Simulation summary

According to r2SCAN+rVV10, GdBi2O4Cl in P4/mmm has a volumetric mass density of 8.39 g/cm3, an energy above the convex hull of competing phases of -82 meV atom⁻¹ and a cohesive energy (E$_{coh}$) of 5.03 eV atom⁻¹.
According to DFT-r2SCAN, CaNbN2 in R-3m has a volume per atom of 12.1 Å3/atom.
At the DFT-r2SCAN level, MnFeSiN$_3$ in Cc shows an energy of the lowest non-altermagnetic order relative to the lowest altermagnetic order of 3.1 meV per magnetic atom, an average altermagnetic spin splitting of 0.053 eV and a maximum altermagnetic spin splitting of 0.24 eV.
In experiments on AlPO4 (phase not stated), the optical gap is 8.1 eV. According to DD-r2SCANH, berlinite (AlPO$_4$) has a calculated bandgap energy of 10.55 eV.
At the DFT-r2SCAN level, Mg$_3$B$_4$ in P6/mmm shows a heat of formation of -0.12 eV atom⁻¹.
Experimentally, MnO2 (phase not stated) has a cohesive energy of 1299.1 kJ/mol (298 K). Experimentally, MnO2 (pyrolusite, P42/mnm) has a density of 5.026 g/cm³ (given as specific gravity). At the DFT-r2SCAN level, MnO$_2$ in Pbca shows a volumetric mass density of 5.04 g/cm3, an energy above the convex hull of competing phases of 41 meV atom⁻¹ and a cohesive energy (E$_{coh}$) of 4.94 eV atom⁻¹.
According to r2SCAN+rVV10, NbSiBr$_7$Cl in C2/m has a heat of formation of -1.01 eV atom⁻¹.
As measured, NaMnVO4 (Pnma) has a volume of 12.49 Å³/atom (293 K, diffraction). According to DFT-PBE, NaMnVO4 in Cmcm has a volume per atom of 12.7 Å3/atom.
According to diffusion Monte Carlo on cohesion (with LDA's fixed nodes, against r2SCAN), scheelite-type NaIO$_4$ has a DMC correction to the cohesive energy of -0.10 eV atom⁻¹.
According to DFT-PBE, HoHfTa$_3$C$_5$ in R3m has a modulus of rigidity (G) of 193.5 GPa and an E of 465 GPa.
At the DFT-r2SCAN level, TlAcS4 in P4/nbm shows a volumetric mass density of 5.76 g/cm3, an energy above the convex hull of competing phases of 52 meV atom⁻¹ and a cohesive energy (E$_{coh}$) of 4.06 eV atom⁻¹.
At the r2SCAN+rVV10 level, CsPd$_2$Hg$_3$ in P6/mmm shows a heat of formation of -0.26 eV atom⁻¹.
According to r2SCAN+U, CaNiO$_3$ in C2/m has a magnetic moment per atom of 0.00 Bohr magnetons per atom.
According to DFT-r2SCAN, Ti$_2$VSb in Ama2 has a modulus of rigidity (G) of 36 GPa and an E of 99 GPa.
According to DFT-r2SCAN, BaHg$_2$In in Fm$\bar{3}$m has a heat of formation of -0.48 eV atom⁻¹.
At the DFT-r2SCAN level, LaBeB in P$\bar{6}$m2 shows a volumetric mass density of 5.32 g/cm3, an energy above the convex hull of competing phases of 322 meV atom⁻¹, a cohesive energy (E$_{coh}$) of 4.63 eV atom⁻¹ and a D(E$_F$) of 0.74 per eV per atom.
At the DFT-r2SCAN level, La$_2$Mn$_2$O$_5$N in C2 shows a calculated bandgap energy of 0.00 eV.
At the r2SCAN+rVV10 level, Cs2PdI3Cl in Amm2 shows a heat of formation of -1.26 eV atom⁻¹.
At the DFT-PBE level, LiMnVF$_6$ in P312 shows a magnetic moment per atom of 0.33 Bohr magnetons per atom.
According to DFT-PBE, MgSnF$_4$ in P3m1 has a heat of formation of -2.82 eV atom⁻¹.
At the r2SCAN+U level, RbFe$_2$OF$_5$ in I4$_1$md shows a heat of formation of -2.58 eV atom⁻¹.
According to DFT-r2SCAN, Sr$_2$RuTcO$_6$ in Cmcm has a largest site-resolved magnetic moment of 1.43 μB and a net magnetization of 0.00 T.
At the r2SCAN+rVV10 level, Ba$_2$Pb in Pnma shows a magnetic moment per atom of 0.00 Bohr magnetons per atom.
According to DFT-HSE06, LiNiF$_3$ in Pnma has a calculated minimum direct energy gap of 6.24 eV.